First-principles data

At the r2SCAN+D3(BJ) level, ZrSnSe4 in #164 (+2% (0001) biaxial strain) shows a lattice constant a of 3.881 Å, a lattice constant c of 12.24 Å, a density of 5.470 g/cm³, a mean distance to the nearest neighbour of 2.719 Å, a shortest distance from Se to its first shell of neighbours of 2.710 Å and a longest distance from Se to its first shell of neighbours of 2.728 Å. According to PBEsol, LiInHf2O6 in #25 (remark: doubtful) has a hole mass (harmonic mean over directions) of 3.711 m_e. According to revTPSS, PtCu2Al in #10 has a density of states within about 0.2 eV of the Fermi level of 0.331 states/eV per atom and a mean Fermi velocity of 6.689 10⁵ m/s. According to rSCAN, alpha-pentatantalum trisilicide in #140 has a density of states within about 0.4 eV of the Fermi level of 0.352 states/eV per atom. Measurements on Ga2O3 (alpha (corundum, rhombohedral), R-3c) find an electron mass of 0.297 m_e (film, in the basal plane, infrared ellipsometry). At the LDA level, alpha-Ga2O3 in R-3c (+1% uniaxial strain along [0001]) shows a mean electron effective mass of 0.23 electron masses. At the PET-OMat-S (machine-learned potential) level, FeSe in P63/mmc (on the lattice of MnSe) shows a lowest optical phonon at the zone centre (negative if imaginary) of 49.27 cm⁻¹. At the SevenNet-l3i5 (machine-learned potential) level, Ba3Hf2SnO9 in #123 (at 4 gigapascals) shows a volume of 14.4 Å³ per atom. At the PBE level, Ba3Zr2O7 in I4/mmm shows a shear modulus (Hill average) of 65.52 GPa, a Young's modulus (Hill average) of 166.1 GPa, an elastic constant C11 of 236.3 GPa, an elastic constant C12 of 61.39 GPa and an elastic constant C13 of 68.48 GPa. According to MACE-MPA-0 (machine-learned potential), wurtzite AlP in P63mc (+1.12% shear strain between [11-20] and [0001]) has an energy relative to the unstrained cell of 0.297 meV/atom and a shear stress of 0.408 GPa. According to PBE0@PBE, a two-dimensional (2D) nanosheet of Bi3AsSe6 (uniaxial Δa/a0 = +2.4%, with a the shortest lattice vector) (remark: doubtful) has an ionization potential of 6.56 eV. According to PBEsol, BaTiO3 in C2221 (+2.4% biaxial strain in the (001) plane, other dimensions held) (remark: doubtful) has an energy relative to the unstrained cell of 12.76 meV/atom. According to PBE, Co2Ni2GeSi3 in #6 (+2.4% (001) biaxial strain) has a longest distance from Si to its first shell of neighbours of 2.757 Å and a strain normal to the (001) plane of -2.206 %. According to r2SCAN+rVV10, Pb3Sn3STe5 in Pmmm has a formation energy of -0.38 eV per atom. According to PBEsol, InBNP in #160 has a shear modulus (Hill average) of 75.79 GPa, a Young's modulus (Hill average) of 191.8 GPa, an elastic constant C11 of 247.7 GPa, an elastic constant C12 of 69.26 GPa, an elastic constant C13 of 64.45 GPa and an elastic constant C33 of 344.3 GPa. When NiCrP (Pnma) is measured, the saturation moment per atom is 0.272 μB (polycrystal, 4.2 K, SQUID magnetometry). According to PBEsol, NiCrP in P-62m (remark: doubtful) has a net magnetic moment of 0.28 μB per atom. At the r2SCAN+D3(BJ) level, Mg2SSe in #115 (+1.6% uniaxial strain parallel to [001]) shows a volume of 24.1 Å³ per atom. According to PBE+U, KV4O8 in Cm has a lattice constant a of 14.07 Å, a lattice constant b of 3.077 Å, a lattice constant c of 9.935 Å and a β of the conventional cell of 134.3 °. At the PBEsol level, AuTlTe2 in #119 (remark: without LO-TO splitting) shows a highest zone-center phonon frequency of 139 cm⁻¹. According to BLYP, InAl3O6 in R3 has a mean electron effective mass of 0.36 electron masses. At the revPBE level, RuPtGeSi in #4 shows a theoretical band gap of 0.00 eV. According to SevenNet-0+D3(BJ) (machine-learned potential), ScIn2GaO6 in #148 (R-3 ordered phase, 100% dissimilar pairs) has a volume of 11.9 Å³ per atom. At the SCAN level, SrBaHf2O6 in Fm-3m shows a formation energy of -3.75 eV per atom. At the SCAN level, MgZnO2 in #31 (+2% (001) biaxial strain) shows a hole mass (harmonic mean over directions) of 0.927 m_e. At the HSE06@PBE level, In2SeS in #8 shows a theoretical band gap of 1.17 eV. At the HSE03 level, LiBiTi2O6 in #25 shows a theoretical smallest direct gap of 4.353 eV. According to LDA, Fe2PtMn9 in #123 (-3% uniaxial strain parallel to [100]) has a theoretical band gap of 0.00 eV. According to PBE, Cr23B2C4 in #44 has a largest spin moment on one atom of 0.000 μB. At the LDA level, GaB5As6 in #25 (-2% uniaxial strain parallel to [001]) shows an energy relative to the unstrained cell of 3.848 meV/atom and a uniaxial stress, positive in tension of -4.194 GPa. According to PBEsol, VAsF in #65 (remark: not the ground state) has a density of states within about 0.2 eV of the Fermi level of 0.661 states/eV per atom, a spin polarisation near the Fermi level of 59.20 % and a largest spin moment on one atom of 1.708 μB. According to PBE, Mg4GeSiO8 in C2/m (remark: doubtful) has a hole mass (harmonic mean over directions) of 3.236 m_e. At the LDA level, Ca2SnSb in #38 (+2.4% (010) biaxial strain) shows a density of states within about 0.2 eV of the Fermi level of 0.604 states/eV per atom, a mean Fermi velocity of 4.865 10⁵ m/s and a mean in-plane stress, positive in tension of 1.875 GPa. At the PBEsol level, KBe2BO3F2 in R-3c shows a formation energy of -2.89 eV per atom.